Simulation summary

According to MACE-MPA-0+D3(BJ) (machine-learned potential), WAu₂S₄ (space group P4̄2m) has a mean atomic volume of 22.4 Å3/atom. According to DFT-r2SCAN, Sc₃LuS₄ (space group Pm3̄m) has a mean atomic volume of 18.1 Å3/atom. At the DFT-PBEsol level, WTiO4 (space group Pmma) shows a mean atomic volume of 11.2 Å3/atom. In the lab, Al (Fm-3m) shows a volume of 16.41 Å³/atom (diffraction). At the PET-OMat-S (machine-learned potential) level, Al shows a mean atomic volume of 16.4 Å3/atom. According to PET-MAD-S 1.6+D3(BJ) (machine-learned potential), CdZn4SSe4 (space group Imm2) has a mean atomic volume of 22.8 Å3/atom. In the lab, Te (P3121) shows a volume of 34.00 Å³/atom (diffraction). According to DFT (LDA), Te (space group C2) has a mean atomic volume of 30.9 Å3/atom. Measurements on Ag2F (P-3m1) find a volume of 14.56 Å³/atom (diffraction). According to DFT-PBEsol, silver subfluoride (Ag2F) (space group P-3m1) has a mean atomic volume of 14.4 Å3/atom. At the DFT-PBE level, Sn₄GeCSi₁₀ (space group Pm) shows a mean atomic volume of 22.6 Å3/atom. At the DFT-PBEsol level, Ca₄SiGe₇ (space group R3m) shows a mean atomic volume of 23.3 Å3/atom. According to DFT-PBEsol, Ga2AlP2As (space group I-4m2) has a mean atomic volume of 21.0 Å3/atom. As measured, ZnS (F-43m) has a volume of 19.09 Å³/atom (diffraction). At the DFT-r2SCAN level, sphalerite (ZnS) shows a mean atomic volume of 19.4 Å3/atom. According to DFT-PBEsol, Au₁₀SbAs (space group R32) has a mean atomic volume of 17.7 Å3/atom. Experiment gives SnO (P4/nmm) a volume of 18.13 Å³/atom (296 K, diffraction). According to DFT (LDA), α-SnO (space group P4/nmm) has a mean atomic volume of 16.7 Å3/atom. At the DFT (LDA) level, InAlSc₄Y₂N₈ (space group P1̄) shows a mean atomic volume of 11.6 Å3/atom. According to DFT-PBE, InSbTe₃ (space group Cc) has a mean atomic volume of 38.5 Å3/atom. At the SevenNet-l3i5 (machine-learned potential) level, In₄CuAg (space group I422) shows a mean atomic volume of 21.9 Å3/atom.